compound & space group & case & method & result & experiment \\
\hline
InN₃Sc₂ & P3̄m1, trigonal & under 2 GPa & r2SCAN & cell parameter a 3.229 Å; c-axis length 7.813 Å; crystal density 5.806 g/cm3; average nearest-neighbor distance ⟨dNN⟩ 2.259 Å; minimum first-shell distance around N 2.243 Å; maximum first-shell bond length around nitrogen 2.311 Å & - \\
LuNbAl4 & F-43m & - & PBEsol & cell parameter a 7.426 Å; crystal density 6.096 g/cm3; average nearest-neighbor distance ⟨dNN⟩ 2.772 Å & - \\
Cd₇S₆Se & R3m, rhombohedral & - & r2SCAN & cell parameter a 4.181 Å; c-axis length 71.74 Å; crystal density 4.854 g/cm3; average nearest-neighbor distance ⟨dNN⟩ 2.551 Å & - \\
BrClH₂K₄ & P2/m, monoclinic & under 6 GPa & HSE06 & cell parameter a 6.961 Å; cell parameter along the b axis 3.974 Å; c-axis length 6.883 Å; crystal density 2.529 g/cm3; average nearest-neighbor distance ⟨dNN⟩ 2.734 Å & - \\
RaS₂ & C2/c, monoclinic & biaxially strained by +0.8% in the (001) plane & HSE06 & cell parameter a 9.575 Å; cell parameter along the b axis 4.949 Å; c-axis length 9.288 Å; crystal density 4.974 g/cm3; average nearest-neighbor distance ⟨dNN⟩ 2.492 Å; minimum first-shell distance around S 2.107 Å & - \\
FeNaS₃ & R3̄, rhombohedral & biaxially strained by -2% in the (0001) plane & r2SCAN & cell parameter a 5.838 Å; c-axis length 19.01 Å; crystal density 3.107 g/cm3; average nearest-neighbor distance ⟨dNN⟩ 2.321 Å; minimum first-shell distance around Na 2.831 Å; maximum first-shell bond length around sodium 3.347 Å & - \\
HfIr₆Sc₄Ti & C2/m, monoclinic & biaxially strained by +1% in the (100) plane & r2SCAN & cell parameter a 8.749 Å; cell parameter along the b axis 6.881 Å; c-axis length 7.008 Å; crystal density 12.95 g/cm3; average nearest-neighbor distance ⟨dNN⟩ 2.753 Å; minimum first-shell distance around Sc 2.755 Å & - \\
MnIn & P6/mmm & - & r2SCAN & cell parameter a 5.607 Å; c-axis length 4.697 Å; crystal density 6.613 g/cm3; average nearest-neighbor distance ⟨dNN⟩ 2.820 Å & - \\
CdCu₂In₂Se₅ & Cm, monoclinic & - & r2SCAN & cell parameter a 21.65 Å; cell parameter along the b axis 4.161 Å; c-axis length 5.856 Å; crystal density 5.648 g/cm3; average nearest-neighbor distance ⟨dNN⟩ 2.477 Å; β (conventional cell) 105.6 degrees & - \\
AlInN₃Sc & P3m1, trigonal & - & r2SCAN & cell parameter a 3.129 Å; c-axis length 7.645 Å; crystal density 5.861 g/cm3; average nearest-neighbor distance ⟨dNN⟩ 2.178 Å; minimum first-shell distance around In 2.277 Å; maximum first-shell bond length around indium 2.311 Å & - \\
AlGa₃N₃Sb & Cm, monoclinic & biaxially strained by -2.4% in the (001) plane & r2SCAN & cell parameter a 6.894 Å; cell parameter along the b axis 6.821 Å; c-axis length 5.915 Å; crystal density 5.823 g/cm3; average nearest-neighbor distance ⟨dNN⟩ 2.021 Å; minimum first-shell distance around Sb 2.431 Å & - \\
Eu2O2Se & P-3m1 & - & PBEsol & cell parameter a 3.867 Å; c-axis length 6.935 Å; crystal density 7.672 g/cm3; average nearest-neighbor distance ⟨dNN⟩ 2.444 Å; minimum first-shell distance around Eu 2.301 Å; maximum first-shell bond length around europium 2.324 Å & a = 3.902 Å (single crystal, 100 K, single-crystal X-ray diffraction) \\